Simulation summary

Formula	Space group	System	Functional	Remark	Volume [Å³/atom]	expt.
Hf5RhRu4	P4/mmm	-	PET-OMat-S (machine-learned potential)	-	17.1	-
SeO2	#26	P = 1 GPa	rev-vdW-DF2	doubtful: it relaxed to a cell whose proportions differ from the given one's by over 8%	13.7	SeO2 (P42/mbc) at ambient pressure: volume = 14.75 Å³/atom (286 K, diffraction)
CTe2	#62	-	r2SCAN+D3(BJ)	-	34.9	-
Nb2Se3	#11	+2.4% biaxial strain parallel to (100)	hybrid DFT (HSE06)	-	20.8	unstrained Nb2Se3 (P21/m): volume = 20.02 Å³/atom (diffraction)
La2GeI2	#166	P = 2 GPa	rev-vdW-DF2	-	34.7	La2GeI2 (R-3m) at ambient pressure: volume = 37.51 Å³/atom (diffraction)
Zn4TeSSe2	#1	-	Stillinger-Weber (force field)	-	23.6	-
In3S4	#65	-	DFT (PBEsol)	-	22.3	In3S4 (Fd-3m): volume = 22.02 Å³/atom (diffraction)
Ca3In2As4	C2/m	-	DFT (r2SCAN)	-	25.6	-
Ga2SiO5	Pnma	at 3 GPa	DFT (r2SCAN)	-	11.1	-
Mo15Co	#221	-	DFT (PBEsol)	-	15.1	-
C4H2N2O4	#14	P = 3 GPa	rVV10	-	8.9	C4H2N2O4 (P21/c) at ambient pressure: volume = 10.12 Å³/atom (293 K, diffraction)
La4Zn4Al3In	#6	-	DFT (PBEsol)	-	22.8	-
WAl8	I4/mmm	-	EAM (force field)	doubtful: it relaxed to a cell whose proportions differ from the given one's by over 8%	16.6	-
Sc4RhAu2Ga	#166	-	PET-MAD-S 1.6 (machine-learned potential)	-	18.6	-
Pb2FeTaO6	P4/mmm	-3.6% biaxial strain in the (110) plane	DFT (PBEsol)	not the ground state; doubtful	12.0	-
In5P2Sb3	Immm	-	DFT (r2SCAN)	-	25.2	-
TaRh6Au2	#71	-	SOGGA	-	14.4	-
ZrICl	#1	P1 ordering	rVV10	-	28.6	-
Ti2Pd3Au4	#12	-	DFT (r2SCAN)	-	16.0	-
Li5NCl2	Immm	-	hybrid DFT (HSE06)	-	15.3	-
CaSbAsO6	P312	-	DFT (r2SCAN)	-	12.5	-
Cu2CdGeS2Te2	Ama2	+0.8% biaxial strain in the (100) plane	DFT (r2SCAN)	-	24.3	-
Co2Cu3Ni3	#6	-	hybrid DFT (HSE06)	doubtful: the cell isn't fully relaxed	12.0	-
WAlO4	#65	-	PET-OMAD-S (machine-learned potential)	-	9.9	WAlO4 (C2/m): volume = 9.78 Å³/atom (diffraction)
Fe4Pt6CoNi	#123	P = 6 GPa	EAM (force field)	-	12.5	-
Cu3AsS4	#215	ε_[001] = +3%, uniaxial	MACE-MPA-0 (machine-learned potential)	-	18.8	unstrained Cu3AsS4 (Pmn21): volume = 18.46 Å³/atom (diffraction)
AlMo	#166	-	PET-OMat-S (machine-learned potential)	-	15.6	-
Al2NP	R3m	+1.6% biaxial strain in the (10-10) plane	r2SCAN+D3(BJ)	-	15.1	-
CoPt2Cu3	#47	-	hybrid DFT (HSE06)	-	13.3	-
MnRh2In4	#123	-	MACE-MPA-0 (machine-learned potential)	-	19.2	-
WN	#186	-	PET-OMAD-S (machine-learned potential)	-	10.0	WN (P-6m2): volume = 10.23 Å³/atom (diffraction)
MnP-type PdGe	#62	P = 2.5 GPa	DFT (PBEsol)	-	15.6	PdGe (Pnma) at ambient pressure: volume = 15.75 Å³/atom (diffraction)